DFT results

- wurtzite ZnO(10-10) surface, 5.6 Å slab: LDA surface energy γ 1.3 J m-2
- MoSeTe (P-6m2), neutral Mo vacancy (next to 6 Se), 24-atom cell: PBEsol (remark: doubtful: the moment doesn't fit the electron count, so bands are partly filled on this k-mesh) net μ_spin per cell 1.462 μ_B, highest spin moment of any atom 0.301 μ_B
- monoclinic ordered Ga0.2Al0.8P (Cm, #8): WC theoretical maximum bandgap in the neighbourhood of the Fermi energy 1.460 eV, theoretical highest occupied to lowest unoccupied eigenvalue gap 1.460 eV
- 1T-PtSe2 (P-3m1, #164): LDA average volume per atom 20 Å^3/atom; vs measured: volume = 20.18 Å³/atom (diffraction)
- cubic CaMgCo4S8 (F-43m, #216): PET-OMat-S (machine-learned potential) average volume per atom 18 Å^3/atom
- Al3In (I4/mmm), neutral In vacancy, 36-atom cell, In-rich: PBE defect formation energy 0.3 eV
- In2Al2Se3Te3 (Pm), sheet, 1 layer: PBE+D3(BJ) electronic density of states near the Fermi level (within about 0.2 eV) 0.085 states/eV per atom
- tetragonal FeTe (P4/nmm), sheet, 1 layer: rev-vdW-DF2 average distance from each atom to its closest neighbor 2.550 Å, thickness d from the bottommost to the topmost atom 3.670 Å, unit cell dimension a 3.585 Å
- wurtzite CdSe(10-10) surface, 14.9 Å slab: HSE06@PBE IP 6.2 eV; vs measured: CdSe (P63mc): ionisation energy = 6.65 eV
- orthorhombic CaRuO3(100) surface (Pnma, #62), 8.3 Å slab: PBEsol surface energy γ 1.4 J m-2
- ε-AuSn2: SevenNet-l3i5 (machine-learned potential) average volume per atom 26 Å^3/atom; vs measured: volume = 23.88 Å³/atom (diffraction)
- orthorhombic HfZr2Ni3Al3 (Amm2, #38): SevenNet-l3i5 (machine-learned potential) lowest Γ-point phonon frequency excluding acoustic modes (imaginary reported as negative) 90.80 cm⁻¹
- MgCuAl2, (001)-oriented film, ~7 Å thick, outermost Al replaced by Tl: PBE (remark: doubtful) electronic density of states near the Fermi level (within about 0.2 eV) 0.423 states/eV per atom
- open-framework Si (Si24), neutral V_Si (site 1 of 3), supercell of 60 atoms: PBEsol mean radial displacement of the defect's first coordination shell (positive outward) -0.251 Å, maximum host-atom displacement 0.438 Å
- orthorhombic NaLi2N3O6 (Imm2, #44): PBEsol static εr 11
- monoclinic LiAgTaNbTe6 (Cm, #8): revPBE electronic density of states near the Fermi level (within about 0.4 eV) 0.251 states/eV per atom